Calculated properties

Q: What does PBEsol give for GeO2 [Ibam]?
A: The volume is 15.0 Å^3/atom.
Experimentally, GeO2 (P42/mnm) has a volume of 9.22 Å³/atom (diffraction).

Task: estimate the PET-MAD-S 1.6+D3(BJ) (machine-learned potential) result for InS [R-3m].
Answer: volume 26.3 Å^3/atom
As measured, InS (Pnnm) has a volume of 23.29 Å³/atom (diffraction).

Task: estimate the EAM (force field) result for MoTa4 [I4/mmm].
Answer: volume 17.5 Å^3/atom

Task: estimate the PET-OMat-S (machine-learned potential) result for TlBeCl3 [C2/m].
Answer: volume 27.7 Å^3/atom

Q: What does HSE06 give for TlV5 [Cmmm]?
A: The volume is 14.5 Å^3/atom.

Task: estimate the r²SCAN result for BiIn2SbO8 [Immm].
Answer: volume 12.9 Å^3/atom

Q: What does PBEsol give for ZnCu5Au4 [C2/m]?
A: The volume is 13.9 Å^3/atom.

Task: estimate the r²SCAN result for Au3SrSi2 [C2/m].
Answer: volume 20.1 Å^3/atom